Computed values

* Ba₃Hf₂ZrP₆ (space group C2/m): HSE calculated band-gap energy 0.0 eV
* In3GaTe3S (space group Cm): HSE06+D3(BJ) calculated band-gap energy 0.6 eV
* Ca4Mg6Zn3In (space group P1): HSE calculated band-gap energy 0.0 eV
* HfZr₂C₃ (space group P3̄m1), (101̄0) slab, slab thickness = 14.2 Å: GGA-PBEsol calculated band-gap energy 0.0 eV
* Cs2Cd2OSe2 (space group C2/m), (010) surface, 4.3 Å film: HISS+SOC calculated band-gap energy 2.6 eV
* FeNi₃P₂ (space group C2/c): r²SCAN calculated band-gap energy 0.0 eV
* La₃RhAu (space group Cmcm): TM calculated band-gap energy 0.0 eV
* Au₆InSb (space group P6̄m2): GGA-PBEsol calculated band-gap energy 0.0 eV
* V₂GaC (space group R3̄m), (112̄0) slab, slab thickness = 4.4 Å: BLYP calculated band-gap energy 0.0 eV
* BaSr₈Ca₄ (space group I4/m), (100) slab, slab thickness = 14.8 Å: optB88-vdW calculated band-gap energy 0.0 eV
* EuCuGa₃ (space group I4mm): HSE (remark: not the ground state) calculated band-gap energy 0.0 eV
* Ca6Zn5Sn (space group Immm), (100) surface, 7.7 Å film: HSE calculated band-gap energy 0.0 eV
* VRh₂Pt (space group Ama2), (100) slab, slab thickness = 8.6 Å: HSE calculated band-gap energy 0.0 eV
* CaZrSi₂O₇ (space group C2): HSE calculated band-gap energy 6.6 eV
* MgAg₅Ga₆ (space group C2/m), (010) slab, slab thickness = 13.2 Å: HISS calculated band-gap energy 0.0 eV
* manganese(II) selenide (space group P6₃mc), (101̄0) slab, slab thickness = 3.6 Å: GGA-PBEsol (remark: not the ground state) calculated band-gap energy 0.0 eV [lab value: MnSe (P63mc): band gap 3.5 eV (nanostructure, optical gap)]